Simulation summary

At the r²SCAN+rVV10 level, Ta3S4 (space group P6_3/m) shows a volume per atom of 18.9 Å³/atom.
According to r2SCAN, titanium monoantimonide (space group P2_13) has a mass density of 7.18 g/cm³, a cohesive energy of the solid of 4.15 eV atom⁻¹ and an electronic DOS g(E_F) of 0.528 per eV per atom.
According to r2SCAN, Nd5Se4 (10-14) (space group R-3m) (remark: perhaps lowered by a distortion) has an E_surf of 0.67 J m-2.
At the r2SCAN level, ZnSnO2 (space group C2/m) shows a G of 16 GPa and an elastic modulus (E) of 43 GPa.
Measurements on KLiSe (P4/nmm) find a volume of 24.62 Å³/atom (diffraction). At the r²SCAN+rVV10 level, KLiSe (space group P4/nmm) shows a volume per atom of 23.9 Å³/atom.
At the r2SCAN level, Sn8Ge15VO48 (space group P1) shows a G of 49 GPa and an elastic modulus (E) of 122 GPa.
At the r2SCAN level, luzonite-type In0.25Ga0.75P (space group P-43m) shows a volume per atom of 21.5 Å³/atom.
According to r2SCAN, witherite (BaCO3) (space group Pnma) has a calculated energy band gap of 5.00 eV.
At the r²SCAN+D4 level, Nd3GaC3 (space group Pmma) shows a G of 43 GPa and an elastic modulus (E) of 110 GPa.
According to r²SCAN+rVV10, NaGaGeS4 (space group P2_1/c) has a mass density of 2.87 g/cm³, a formation energy ΔE_cp relative to the most competing phases of 28 meV atom⁻¹ and a cohesive energy of the solid of 3.75 eV atom⁻¹.
According to r²SCAN+rVV10, In3AsS3 (space group Cm) has a magnetization M of 0.00 Bohr magnetons per atom.
According to r²SCAN+rVV10, TlNiS (space group P2_1/c) has a mass density of 7.95 g/cm³, a formation energy ΔE_cp relative to the most competing phases of 52 meV atom⁻¹, a cohesive energy of the solid of 3.80 eV atom⁻¹ and an electronic DOS g(E_F) of 0.05 per eV per atom.
According to PBEsol, TiPd2 (space group I4/mmm) has an E_form of -0.64 eV atom⁻¹.
According to r²SCAN+rVV10, ordered ZnTe0.25S0.75 (space group Pmn2_1) has a mass density of 4.73 g/cm³, a formation energy ΔE_cp relative to the most competing phases of 35 meV atom⁻¹ and a cohesive energy of the solid of 3.14 eV atom⁻¹.
According to r2SCAN, the (112) surface of LiLaBi2 (space group P4/nmm) has an E_surf of 0.67 J m-2.
According to the study of adsorption in HSE06 (starting from r²SCAN's structures), chalcopyrite-type zinc silicon phosphide (110) has an adsorption energy E_ads of CO calculated with the HSE06 hybrid functional of -0.34 eV.
At the r²SCAN+rVV10 level, Sc3SnTe2 (space group Immm) shows a volume per atom of 25.3 Å³/atom.
According to r²SCAN+rVV10, CsMgAlF6 (space group Imma) has a G of 45 GPa and an elastic modulus (E) of 110 GPa.
At the a hydrogen-like model (on r²SCAN+rVV10's band mass) level, a Hg-on-Se antisite (HgSe) in ordered Hg0.75Cd0.25Se (space group Pmn2_1) (remark: a hydrogen-like estimate) shows a depth of the defect donor level from the conduction band edge (HSE06 hybrid functional) of 0.00 eV and a deepest defect transition level measured from the nearer of the VBM and CBM (HSE06) of 0.01 eV.
According to r2SCAN, gallium niobate (space group Cmmm) has a calculated energy band gap of 2.04 eV.
At the r2SCAN level, La7Ga16ZrO36 (space group P1) shows a mass density of 5.91 g/cm³, a formation energy ΔE_cp relative to the most competing phases of 78 meV atom⁻¹ and a cohesive energy of the solid of 5.61 eV atom⁻¹.
According to r2SCAN, Ba3Ti3O8 (space group C2/m) has a mass density of 5.80 g/cm³, a formation energy ΔE_cp relative to the most competing phases of 29 meV atom⁻¹, a cohesive energy of the solid of 6.30 eV atom⁻¹ and an electronic DOS g(E_F) of 0.19 per eV per atom.
At the RPA, on RPBE's structures level, alpha-gadolinium (0001) (sites: 1) shows a RPA adsorption energy of H of -0.97 eV, a RPA adsorption energy of N of -3.12 eV and an adsorption energy difference (H minus N) in the random phase approximation of 2.15 eV.
At the r²SCAN+rVV10 level, ZnGa2GeN4 (110) (space group I-42m) shows a semilocal EA of 4.11 eV and an ionization energy (IE) calculated with a semilocal XC functional of 6.18 eV.